YPd6Cu6 (space group C2/m, no. 12), substitutional cadmium on the palladium site (site 3 of 3), 1 in 12
functional: r2SCAN
lattice constant a: 9.891 Å
lattice constant b: 8.792 Å
lattice constant c: 4.977 Å
mean distance from the doped site to its 14 nearest neighbours: 2.884 Å
change in volume per atom: 1.319 %

CuGaSn3O8 (space group Cm, no. 8), neutral tin vacancy defect (site 2 of 2), 26-atom cell
functional: r2SCAN
density of states within about 0.4 eV of the Fermi level: 0.266 states/eV per atom

Sc2Zn2O5 (space group R3m)
functional: DD-RSH-CAM
theoretical widest gap near the Fermi level: 5.680 eV
theoretical gap between filled and empty levels: 5.680 eV

Ga5Al3N7P (space group P3m1, no. 156), substitutional iron on the gallium site (site 2 of 5), 20% Fe
functional: LDA
remark: doubtful
net spin moment of the cell: 0.001 μB
largest spin moment on one atom: 0.001 μB

SiP, neutral silicon vacancy defect in a sheet, 64-atom cell, P-rich
functional: r2SCAN+D3(BJ)
defect formation energy: 3.12 eV

Ca6CuPtAu (space group P312)
functional: LDA
density of states within about 0.4 eV of the Fermi level: 0.577 states/eV per atom

MoAs2 (space group C2/m, no. 12), (010) face, 8.2 Å film
functional: HSE06
remark: doubtful: it includes the strain energy of another functional's geometry
surface energy: 1.61 J/m²

HfS2Br2 (space group C2/m, no. 12)
functional: rev-vdW-DF2
lowest optical phonon at the zone centre (negative if imaginary): 64.57 cm⁻¹

ScAlGe (space group P4/nmm), (100) surface, 7.7 Å film
functional: HISS
theoretical band gap: 0.00 eV

Cd7ZnS8 (space group Imm2, no. 44), neutral cadmium vacancy defect (site 2 of 4), 32-atom cell, from the pure elements
functional: PET-OMat-S (machine-learned potential)
defect formation energy: 2.37 eV

BeZnSe2 (space group P-4m2), neutral Be-on-Zn antisite, 32-atom cell, from the pure elements
functional: r2SCAN
defect formation energy: -0.16 eV

wurtzite ZnTe (space group P63mc), Ge substituting for Te, 1 in 18
functional: HSE06
theoretical widest gap near the Fermi level: 1.819 eV
theoretical gap between filled and empty levels: 0.000 eV
observed: ZnTe (P63mc): band gap = 2.3 eV (nanostructure, micro-photoluminescence of single nanowires at room temperature)

RuCo2AlC (space group P4/mmm, no. 123), substitutional germanium on the carbon site, 25% Ge
functional: HSE06
density of states within about 0.4 eV of the Fermi level: 0.259 states/eV per atom
spin polarisation near the Fermi level: 14.59 %
net spin moment of the cell: 9.092 μB
largest spin moment on one atom: 1.593 μB

LaSe2 (space group P21/c)
functional: revTPSS
remark: doubtful: it includes the strain energy of another functional's geometry
energy of formation: -1.86 eV per atom

Sc2S3 (space group C2/c), (010) surface, 5.4 Å film
functional: r2SCAN
theoretical smallest direct gap: 2.191 eV
observed: bulk Sc2S3 (Fddd): band gap = 2.8 eV

NaAcPb2S4 (space group I4/mmm)
functional: PBEsol
energy of formation: -1.21 eV per atom

Nb5Sn (space group Cmmm, no. 65)
functional: HSE06
density of states within about 0.2 eV of the Fermi level: 0.609 states/eV per atom

Au7Ag5 (space group C2/m, no. 12), (010) face, 8.6 Å film
functional: LDA
work function: 4.87 eV

MnPt2Zn8 (space group Immm, no. 71), (010) face, 10.5 Å film
functional: HSE06
remark: not the ground state
density of states within about 0.2 eV of the Fermi level: 0.263 states/eV per atom
largest spin moment on one atom: 4.367 μB

La2AgCu (space group Pmn21)
functional: r2SCAN
density of states within about 0.4 eV of the Fermi level: 0.862 states/eV per atom

WAl12 (space group Im-3, no. 204), substitutional silicon on the tungsten site, 1 in 4
functional: r2SCAN
lattice constant a: 7.536 Å
mean distance from the doped site to its 12 nearest neighbours: 2.783 Å
change in volume per atom: -0.109 %

Po3Bi2 (space group R-3m, no. 166), 2D sheet, 2 layers
functional: r2SCAN+D3(BJ)
ionization potential: 4.82 eV

Si2CGe (space group Pmm2, no. 25), neutral germanium vacancy defect (site 3 of 3), 48-atom cell, from the pure elements
functional: r2SCAN+SOC
remark: doubtful: it includes the strain energy of another functional's geometry
defect formation energy: 0.31 eV

LaCu2F6 (space group C2/m, no. 12), (110) face, 11.1 Å film
functional: WC
density of states within about 0.2 eV of the Fermi level: 0.442 states/eV per atom
spin polarisation near the Fermi level: -99.99 %
largest spin moment on one atom: 0.414 μB